First-principles data

trigonal NbSn₄S₆Se₄ (space group P3m1) (shear strain of +3.6% between the [112̄0] and [11̄00] directions) was studied in HSE06+D3(BJ), where its calculated band gap equals 0.00 eV.
triclinic C₇H₆N₄Se (space group P1̄) was studied in r2SCAN+rVV10 (remark: doubtful), where its mean electron effective mass equals 4.56 electron masses.
Within PET-OMAD-S (machine-learned potential), SnSiSe (space group P4/nmm) is found to have a lowest optical phonon at the zone centre (negative if imaginary) of -89.27 cm⁻¹.
orthorhombic AsNO (space group I2₁2₁2₁) was studied in r2SCAN-L, where its mean electron effective mass equals 0.50 electron masses.
B2PAs (space group P3m1) was studied in HSE06@PBE, where its calculated smallest direct gap equals 3.264 eV.
monoclinic Be₂Sn₂P₃Sb (space group C2) (constrained to the Be₂Sn₂P₃As lattice) was studied in HSE06 hybrid DFT, where its calculated smallest direct gap equals 0.981 eV.
Within PBEsol+D3(BJ), hexagonal ZnHgSb (space group P6₃mc) (remark: doubtful: it includes the strain energy of another functional's geometry) is found to have a formation energy of 0.18 eV per atom.
Within DFT (PBEsol), Sn4CGe3 (space group P3m1) is found to have a calculated band gap of 0.00 eV.
Within AM05, Ti3Co5Al2 (space group P4/mmm) (remark: doubtful: it includes the strain energy of another functional's geometry) is found to have a formation energy of -0.51 eV per atom.
Within DFT (PBEsol), orthorhombic PdSiTe (space group Pca2₁) is found to have a density of states within about 0.4 eV of the Fermi level of 0.204 states/eV per atom, a shear modulus (Hill average) of 51.64 GPa, a Young's modulus (Hill average) of 134.4 GPa, a Poisson's ratio (Hill average) of 0.301, a longitudinal speed of sound in a polycrystal of 4.952 km/s and a transverse speed of sound in a polycrystal of 2.642 km/s.
Within WC, cubic lead metastannate (space group Fd3̄m) (external pressure of 6 GPa) is found to have a density of states within about 0.4 eV of the Fermi level of 0.578 states/eV per atom.
cubic ScHfIrCo (space group F4̄3m) was studied in MACE-MPA-0 (machine-learned potential), where its formation energy equals -0.73 eV per atom.
orthorhombic strontium tin oxide (space group Imma) (uniaxial strain ε = +1.2% along [010]) was studied in PBEsol+D3(BJ), where its volume equals 13.4 Å³ per atom. As measured, unstrained SrSnO3 (Pnma) has a volume of 13.07 Å³/atom (diffraction).
orthorhombic La₄Au₃Ag (space group Pmm2) was studied in SevenNet-0 (machine-learned potential) (remark: without LO-TO splitting), where its highest zone-center phonon frequency equals 101 cm⁻¹.
monoclinic CuGeF₄ (space group C2/c) (external pressure of 9 GPa) was studied in DFT (PBEsol), where its calculated band gap equals 0.00 eV.
Cs2RbIrF6 (space group I4/m) was studied in PET-OMat-S (machine-learned potential), where its shear modulus (Hill average) equals 6.73 GPa, its Young's modulus (Hill average) equals 18.93 GPa, its elastic constant C11 equals 46.03 GPa, its elastic constant C12 equals 35.19 GPa, its elastic constant C13 equals 18.37 GPa and its elastic constant C33 equals 64.83 GPa.
Within DFT (PBEsol), U2N2Te (space group P-3m1) is found to have an elastic constant C13 of 71.94 GPa, an elastic constant C33 of 190.1 GPa, an elastic constant C44 of 85.74 GPa, a Poisson's ratio (Hill average) of 0.269, a longitudinal speed of sound in a polycrystal of 4.351 km/s and a transverse speed of sound in a polycrystal of 2.448 km/s.
orthorhombic BeCdZnSe₃ (space group Imm2) (uniaxially strained by -3.6% along [010], zero transverse strain) was studied in r2SCAN meta-GGA, where its energy relative to the unstrained cell equals 10.70 meV/atom and its uniaxial stress, positive in tension equals -4.175 GPa.
BaYCrNiO5 (space group P4mm) was studied in PET-OMat-S (machine-learned potential), where its elastic constant C44 equals 38.24 GPa, its Poisson's ratio (Hill average) equals 0.295, its longitudinal speed of sound in a polycrystal equals 6.046 km/s, its transverse speed of sound in a polycrystal equals 3.261 km/s and its elastic Debye temperature equals 459.4 K.
Within r2SCAN meta-GGA, orthorhombic Nb₃Zr₂W₃ (space group Immm) is found to have a volume of 18.1 Å³ per atom.
tetragonal HfCdMg₂ (space group P4/mmm) was studied in BEEF-vdW, where its volume equals 21.4 Å³ per atom.
rhombohedral SrPbSSe (space group R3m) was studied in r2SCAN meta-GGA, where its elastic constant C13 equals 37.83 GPa, its elastic constant C33 equals 79.99 GPa, its elastic constant C44 equals 41.11 GPa, its Poisson's ratio (Hill average) equals 0.257, its longitudinal speed of sound in a polycrystal equals 3.940 km/s and its transverse speed of sound in a polycrystal equals 2.253 km/s.
Within DFT (PBEsol), tetragonal K₂SrNb₂O₇ (space group I4/mmm) is found to have a mean electron effective mass of 0.42 electron masses.
tetragonal Ag₅Sn₂ (space group P4/mmm) was studied in HSE06 hybrid DFT, where its volume equals 20.7 Å³ per atom.
Within r2SCAN meta-GGA, rhombohedral Sc₃Y₂Ga₂N₇ (space group R3m) (+2.4% (0001) biaxial strain) is found to have a lattice constant a of 3.315 Å, a lattice constant c of 53.82 Å, a density of 5.351 g/cm³, a mean distance to the nearest neighbour of 2.282 Å, a shortest distance from Y to its first shell of neighbours of 2.370 Å and a longest distance from Y to its first shell of neighbours of 2.400 Å.
monoclinic Rh₆PdCu (space group C2/m) (+0.75% (001) biaxial strain) was studied in PET-OMat-S (machine-learned potential), where its energy relative to the unstrained cell equals 1.718 meV/atom and its mean in-plane stress, positive in tension equals 2.623 GPa.
Rb3NaAg2Bi2 (space group Pm) was studied in DFT (PBEsol), where its bulk modulus equals 16 GPa.
In2Ga3P2Sb3 (space group R3m) was studied in PET-MAD-S 1.6 (machine-learned potential), where its elastic constant C44 equals 25.74 GPa, its Poisson's ratio (Hill average) equals 0.272, its Vickers hardness (empirical estimate) equals 4.305 GPa, its longitudinal speed of sound in a polycrystal equals 4.178 km/s, its transverse speed of sound in a polycrystal equals 2.339 km/s and its elastic Debye temperature equals 256.5 K.
Within DFT-LDA, tetragonal TiVO₄ (space group I4̄m2) (constrained to the TiNbO₄ lattice) is found to have a density of states within about 0.2 eV of the Fermi level of 0.618 states/eV per atom, a spin polarisation near the Fermi level of 95.44 % and a largest spin moment on one atom of 0.976 μB.
Within vdW-DF-cx, SiSbTe3 (space group P1) (remark: doubtful: it includes the strain energy of another functional's geometry) is found to have an energy relative to the Cm order with 33% unlike pairs of 0.959 meV/atom.
Within r2SCAN meta-GGA, Ni2Pd4Cu3Sn3 (space group P3m1) is found to have a lattice constant a of 4.369 Å, a lattice constant c of 10.73 Å, a density of 10.21 g/cm³, a mean distance to the nearest neighbour of 2.584 Å, a shortest distance from Pd to its first shell of neighbours of 2.580 Å and a longest distance from Pd to its first shell of neighbours of 3.275 Å.
monoclinic MgIn₂Se₂Te₂ (space group C2) was studied in HSE06 hybrid DFT, where its mean distance from the In site to its 4 nearest neighbours equals 2.704 Å.